First-principles data

[HSE] CaLaO(BO3) in P-62m: computed E_g (direct) = 4.89 eV
[r²SCAN] ThPd3 in Pm-3m: D_calc = 12.38 g/cm3, signed distance to the hull of all other phases (positive above) = 42 meV/atom, atomization energy per atom = 5.47 eV per atom, electronic density of states at the Fermi level N(E_F) = 0.38 per eV per atom
[a learned potential, harmonic, on a structure that the potential relaxed and DFT didn't] NiSb2 in Pa-3: lowest Γ-point optical phonon frequency from a machine-learned potential (negative if imaginary) = 71 cm-1, ML-potential frequency of the top Gamma-point phonon excluding the LO shift = 242 cm-1, MLIP-predicted frequency of the softest cell-doubling mode (negative for an unstable mode) = 52 cm-1, frequency of the most unstable phonon mode with a machine-learned interatomic potential (negative, or 0 if all modes are stable) = 0 cm-1, phonon ω_max (MLIP) = 242 cm-1, average phonon frequency from a machine-learning interatomic potential = 155 cm-1
[r²SCAN] NaCaC2 in Imm2: E_form = 0.07 eV per atom
[anisotropic Eliashberg theory in PBEsol] Sc2TcIn in P4/mmm: critical temperature within the anisotropic Migdal–Eliashberg formalism = 3.9 K
[r2SCAN+rVV10] cubic K2SiH6 in Fm-3m: average volume per atom = 12.6 Å3/atom
[r²SCAN] BaZr(BO3)2 in R-3: D_calc = 4.37 g/cm3, signed distance to the hull of all other phases (positive above) = -29 meV/atom, atomization energy per atom = 6.89 eV per atom
[r2SCAN, for the best-conducting or the mean polarisation] LiCaTl in Pnma: energy ħω_pl of the lowest plasma resonance (highest-conductivity or mean polarisation) = 10.08 eV
[a learned potential, at 300 K with vibrations, on a structure that the potential relaxed and DFT didn't] Tm2Ag4Zn3 in C2/m: MLIP atomic volume at 300 K with phonon contributions = 18.31 Å3/atom
[PBEsol, harmonic] UMoB4 in P6/mmm: PBEsol frequency of the lowest zone-center optical mode (imaginary given as negative) = 154 cm-1, GGA-PBEsol frequency of the top Gamma-point phonon excluding the LO shift = 817 cm-1, lowest cell-doubling zone-boundary phonon frequency from PBEsol (imaginary frequencies given as negative) = 80 cm-1, PBEsol frequency of the most unstable phonon mode (negative, or 0 if no mode is unstable) = 0 cm-1, upper edge of the PBEsol phonon spectrum = 861 cm-1, centroid of the PBEsol phonon density of states = 464 cm-1
[G0W0@r2SCAN] LiSbS2 in C2/m, start: r²SCAN: smallest direct quasiparticle gap from G0W0 on top of r2SCAN = 2.60 eV, r2SCAN-based G0W0 direct–fundamental gap difference = 0.11 eV
[r²SCAN] KAg3Se2 in P-3m1: net magnetic moment μ = 0.00 Bohr magnetons per atom
[r²SCAN] Y2TiSiO7 in Pm: D_calc = 4.09 g/cm3, atomization energy per atom = 6.91 eV per atom
[r²SCAN] half-Heusler YPtSb: proportion of κ_L due to wave-like phonon tunnelling at 300 K (Boltzmann equation, r2SCAN) = 1 %, anisotropy factor κ_lat(max)/κ_lat(min) at T = 300 K from the BTE with the r2SCAN meta-GGA = 1.00, smallest principal value of the lattice thermal conductivity tensor at 300 K from the Boltzmann transport equation with r²SCAN = 4.18 W/m-K, mean relative spectral width of the phonon modes at 300 K from Boltzmann transport theory at the r²SCAN level = 1.3 %, κ_L along the highest-κ direction at 300 K (r2SCAN, BTE) = 4.18 W/m-K, phonon MFP at 50% of cumulative κ_L at 300 K from the Boltzmann transport equation with r2SCAN = 32.6 nm
[r2SCAN, harmonic] Na4Zn3Ni9O16 in P-1: minimum optical phonon frequency at q = 0 (r2SCAN, imaginary given as negative) = 108 cm-1, highest Γ-point phonon frequency without LO-TO splitting (r2SCAN) = 586 cm-1, lowest r2SCAN phonon frequency at zone-boundary points q = G/2 (negative if imaginary) = 70 cm-1, largest imaginary phonon frequency (r2SCAN, given as negative, 0 if none) = 0 cm-1, highest frequency in the r²SCAN phonon dispersion = 618 cm-1, r²SCAN mean phonon frequency = 330 cm-1
[r²SCAN] YTiTaO6 in P312: net magnetic moment μ = 0.00 Bohr magnetons per atom
[r²SCAN] ZnSbAs in Pna21: E_form = -0.13 eV per atom
[r²SCAN] Ba2La2MgW2O12 in R-3: E_form = -3.13 eV per atom
[r²SCAN] Li2SiO3 in Cmc21: average volume per atom = 9.8 Å3/atom; vs experimental value: volume 9.84 Å³/atom (diffraction)
[r²SCAN] KNaTiO3 in I4mm: ε_∞ = 3.59, lowest zone-center optical phonon frequency = 138 cm-1, maximum zone-center phonon frequency with LO-TO splitting = 874 cm-1, average frequency of the IR-active modes = 173 cm-1
[r²SCAN] UBe16C9 in R-3m: reflectivity at 58.4 nm (TDDFT) = 33.7 %, reflectivity at 30.4 nm (TDDFT) = 1.27 %, 1/α at 58.4 nm (TDDFT) = 8.5 nm, 1/α at 30.4 nm (TDDFT) = 35.5 nm
[PBEsol, at 300 K with vibrations] BeS in Pm-3n: PBEsol volume at 300 K including vibrational effects = 17.87 Å3/atom
[r2SCAN+rVV10] BaTh2Se6 in Immm: width of the photon-energy range with indefinite permittivity = 1.73 eV, chroma C* = 9, lightness L* = 60, a* (+ red, − green) = 9, CIELAB b* = 3, lowest plasma energy E_p over electric-field directions = 0.66 eV
[RPBE against the same mixture] InZrS2 in R3m, compare: mixture: RPBE energy relative to the mixture of competing phases = 15 meV/atom
[r²SCAN] K2Lu3Zn6Ge4 in P-3m1: min. plasma freq. over all directions = 0.36 eV, resistivity–mean free path product = 31.4 10⁻¹⁶ Ω m², ρ × λ (best axis) = 21.2 10⁻¹⁶ Ω m², resistivity times electron mean free path along the axis where the product is largest = 935.8 10⁻¹⁶ Ω m², rms group velocity of electrons at the Fermi energy = 4.90 10⁵ m/s, middle plasma frequency divided by the lowest = 10.0
[r²SCAN] half-Heusler ZrRhBi (remark: without LO-TO splitting): maximum zone-center phonon frequency (no LO-TO splitting) = 192 cm-1
[GGA-PBE] Na3ScAg2 in P4/mmm: E_form = -0.10 eV per atom
[r²SCAN] ZnThTeO6 in P312: average volume per atom = 13.2 Å3/atom
[GGA-PBEsol] AgOsO3 in Fd-3m: average volume per atom = 12.9 Å3/atom
[r²SCAN] NdTiNbO6 in P21/c: D_calc = 5.72 g/cm3, signed distance to the hull of all other phases (positive above) = 1 meV/atom
[r²SCAN] Sr3In5 in Cmcm: D_calc = 5.54 g/cm3, signed distance to the hull of all other phases (positive above) = 3 meV/atom, atomization energy per atom = 2.78 eV per atom, electronic density of states at the Fermi level N(E_F) = 0.28 per eV per atom
[r²SCAN] Li2MgTiO3 in R3m: average volume per atom = 8.9 Å3/atom